compound, space group, method, result, experiment
LiBaPO4, "P63, no. 173", r²SCAN shifted to the HSE06 gap, refractive index at long wavelengths 1.63; electronic permittivity 2.67; refractive index at 589 nm 1.65; birefringence at long wavelengths 0.010; birefringence at 589 nm 0.011; Abbe number 70, -
TlCoGaO4, "Imma, no. 74", r²SCAN+U shifted to the HSE06 gap, refractive index at long wavelengths 2.16; electronic permittivity 4.67; refractive index at 589 nm 2.29; birefringence at long wavelengths 0.020; birefringence at 589 nm 0.030; onset of direct absorption at 1 per μm 2.46 eV, -
Cs2AgLaBr6, "Fm-3m, no. 225", r²SCAN+rVV10 shifted to the HSE06 gap, refractive index at long wavelengths 1.80; electronic permittivity 3.23; refractive index at 589 nm 1.84; Abbe number 31; onset of direct absorption at 1 per μm 5.11 eV; calculated onset above band gap 0.45 eV, -
AgHg5O6, "P-1, no. 2", r²SCAN+rVV10 shifted to the HSE06 gap, refractive index at long wavelengths 2.57; electronic permittivity 6.63; refractive index at 589 nm 2.76; birefringence at long wavelengths 0.320; birefringence at 589 nm 0.452; onset of direct absorption at 1 per μm 1.66 eV, -
wurtz-kesterite Ag2CdSnS4, -, r²SCAN+rVV10 shifted to the HSE06 gap, refractive index at long wavelengths 2.49; electronic permittivity 6.22; refractive index at 589 nm 2.70; birefringence at long wavelengths 0.029; birefringence at 589 nm 0.075; onset of direct absorption at 1 per μm 1.63 eV, -
KIrBeH6, "P312, no. 149", r²SCAN shifted to the HSE06 gap, refractive index at long wavelengths 1.94; electronic permittivity 3.78; refractive index at 589 nm 1.99; birefringence at long wavelengths 0.170; birefringence at 589 nm 0.196; Abbe number 27, -
Y4Ga2O9, "P21/c, no. 14", r²SCAN shifted to the HSE06 gap, refractive index at long wavelengths 1.85; electronic permittivity 3.43; refractive index at 589 nm 1.88; birefringence at long wavelengths 0.026; birefringence at 589 nm 0.028; Abbe number 45, -
Li4Ni3SnO8, "C2/m, no. 12", r²SCAN+U shifted to the HSE06 gap, refractive index at long wavelengths 2.27; electronic permittivity 5.15; refractive index at 589 nm 2.72; birefringence at long wavelengths 0.248; birefringence at 589 nm 0.390; onset of direct absorption at 1 per μm 2.02 eV, -
BiB3S6, "P1, no. 1", r²SCAN shifted to the HSE06 gap with spin–orbit coupling, refractive index at long wavelengths 2.92; electronic permittivity 8.50; refractive index at 589 nm 3.49; birefringence at long wavelengths 0.230; birefringence at 589 nm 0.592; onset of direct absorption at 1 per μm 1.70 eV, -
HfOS, "P213, no. 198", r²SCAN shifted to the HSE06 gap, refractive index at long wavelengths 2.49; electronic permittivity 6.18; refractive index at 589 nm 2.58; Abbe number 23; onset of direct absorption at 1 per μm 4.78 eV; calculated onset above band gap 0.77 eV, -
Cs2Ag2SeS, "P21/m, no. 11", r²SCAN+rVV10 shifted to the HSE06 gap, refractive index at long wavelengths 1.95; electronic permittivity 3.81; refractive index at 589 nm 2.05; birefringence at long wavelengths 0.181; birefringence at 589 nm 0.244; Abbe number 12, -
K2Ni3S4, "Fmmm, no. 69", r²SCAN shifted to the HSE06 gap, refractive index at long wavelengths 2.43; electronic permittivity 5.89; refractive index at 589 nm 2.68; birefringence at long wavelengths 0.135; birefringence at 589 nm 0.094; onset of direct absorption at 1 per μm 2.53 eV, -
Ca2NiCoN2, "Pmmm, no. 47", r²SCAN shifted to the HSE06 gap, refractive index at long wavelengths 4.71; electronic permittivity 22.1; refractive index at 589 nm 2.24; birefringence at long wavelengths 2.816; birefringence at 589 nm 2.916; onset of direct absorption at 1 per μm 0.82 eV, -
Sr2La2MgTi3O12, "P21/c, no. 14", r²SCAN shifted to the HSE06 gap, refractive index at long wavelengths 2.19; electronic permittivity 4.78; refractive index at 589 nm 2.26; birefringence at long wavelengths 0.059; birefringence at 589 nm 0.065; Abbe number 22, -
KBa4Np3O12, "Im-3m, no. 229", r²SCAN shifted to the HSE06 gap, refractive index at long wavelengths 1.95; electronic permittivity 3.81; refractive index at 589 nm 2.00; Abbe number 23; onset of direct absorption at 1 per μm 3.18 eV; calculated onset above band gap 0.02 eV, -
Hf2Ru3Sb2, "R3m, no. 160", r²SCAN shifted to the HSE06 gap, refractive index at long wavelengths 4.60; electronic permittivity 21.1; refractive index at 589 nm 5.12; birefringence at long wavelengths 0.058; birefringence at 589 nm 0.230; onset of direct absorption at 1 per μm 1.21 eV, -
NaTlPb2Br6, R3, r²SCAN+rVV10 shifted to the HSE06 gap, refractive index at long wavelengths 2.10; electronic permittivity 4.39; refractive index at 589 nm 2.21; birefringence at long wavelengths 0.021; birefringence at 589 nm 0.022; Abbe number 13, -
AgS2O6F2, "P-1, no. 2", r²SCAN+rVV10 shifted to the HSE06 gap, refractive index at long wavelengths 1.78; electronic permittivity 3.18; refractive index at 589 nm 2.22; birefringence at long wavelengths 0.426; birefringence at 589 nm 1.246; onset of direct absorption at 1 per μm 2.25 eV, -
NaBi2Cl7, "P-1, no. 2", r²SCAN+rVV10 shifted to the HSE06 gap, refractive index at long wavelengths 2.04; electronic permittivity 4.15; refractive index at 589 nm 2.11; birefringence at long wavelengths 0.025; birefringence at 589 nm 0.029; Abbe number 19, -
SrNdAl3O7, Cmm2, r²SCAN shifted to the HSE06 gap, refractive index at long wavelengths 1.72; electronic permittivity 2.96; refractive index at 589 nm 1.74; birefringence at long wavelengths 0.034; birefringence at 589 nm 0.035; Abbe number 55, -
C9H10EuNO12, "P-1, no. 2", r²SCAN+rVV10 shifted to the HSE06 gap, refractive index at long wavelengths 1.67; electronic permittivity 2.79; refractive index at 589 nm 1.71; birefringence at long wavelengths 0.204; birefringence at 589 nm 0.237; Abbe number 17, -
AgTa(AsO4)2, "P-3m1, no. 164", r²SCAN shifted to the HSE06 gap, refractive index at long wavelengths 1.87; electronic permittivity 3.49; refractive index at 589 nm 1.90; birefringence at long wavelengths 0.065; birefringence at 589 nm 0.066; Abbe number 35, -
RbTcBr5, "C2/c, no. 15", r²SCAN+rVV10 shifted to the HSE06 gap, refractive index at long wavelengths 2.23; electronic permittivity 4.99; refractive index at 589 nm 2.73; birefringence at long wavelengths 0.162; birefringence at 589 nm 0.415; onset of direct absorption at 1 per μm 1.77 eV, -
Pb2SBr2, "Cmcm, no. 63", r²SCAN+rVV10 shifted to the HSE06 gap, refractive index at long wavelengths 2.52; electronic permittivity 6.33; refractive index at 589 nm 2.72; birefringence at long wavelengths 0.054; birefringence at 589 nm 0.034; onset of direct absorption at 1 per μm 2.81 eV, -
Ca4BiNTe, Cmcm, r²SCAN+rVV10 shifted to the HSE06 gap, refractive index at long wavelengths 2.73; electronic permittivity 7.44; refractive index at 589 nm 3.17; birefringence at long wavelengths 0.076; birefringence at 589 nm 0.180; onset of direct absorption at 1 per μm 1.74 eV, -
C12H22N4, "P-1, no. 2", r²SCAN+rVV10 shifted to the HSE06 gap, refractive index at long wavelengths 1.70; electronic permittivity 2.90; refractive index at 589 nm 1.74; birefringence at long wavelengths 0.251; birefringence at 589 nm 0.302; Abbe number 26, -
Ba2Sb3, "P21/c, no. 14", r²SCAN+rVV10 shifted to the HSE06 gap, refractive index at long wavelengths 3.92; electronic permittivity 15.3; refractive index at 589 nm 3.61; birefringence at long wavelengths 0.404; birefringence at 589 nm 0.554; onset of direct absorption at 1 per μm 0.93 eV, -
FeRuO4, "I41md, no. 109", r²SCAN+U shifted to the HSE06 gap, refractive index at long wavelengths 3.06; electronic permittivity 9.35; refractive index at 589 nm 3.85; birefringence at long wavelengths 0.009; birefringence at 589 nm 0.201; onset of direct absorption at 1 per μm 1.83 eV, -
Zn2MnPd2O8, "C2/m, no. 12", r²SCAN shifted to the HSE06 gap, refractive index at long wavelengths 2.57; electronic permittivity 6.63; refractive index at 589 nm 2.78; birefringence at long wavelengths 0.226; birefringence at 589 nm 0.281; Abbe number 8.6, -
LiBrO4·3H2O, "P63mc, no. 186", r²SCAN+rVV10 shifted to the HSE06 gap, refractive index at long wavelengths 1.61; electronic permittivity 2.59; refractive index at 589 nm 1.63; birefringence at long wavelengths 0.032; birefringence at 589 nm 0.032; Abbe number 56, -
CsCl-type TlBr, -, r²SCAN+rVV10 shifted to the HSE06 gap, refractive index at long wavelengths 2.40; electronic permittivity 5.77; refractive index at 589 nm 2.58; onset of direct absorption at 1 per μm 2.50 eV; calculated onset above band gap 0.03 eV; onset of direct absorption at 10 per μm 3.50 eV, "refractive index 2.35 (at 750 nm), electronic permittivity 5.4 (square of refractive index)"
Ce5Ta2O12, "C2/m, no. 12", r²SCAN+U shifted to the HSE06 gap, refractive index at long wavelengths 2.18; electronic permittivity 4.74; birefringence at long wavelengths 0.316; birefringence at 589 nm 1.357; onset of direct absorption at 1 per μm 1.71 eV; calculated onset above band gap 0.21 eV, -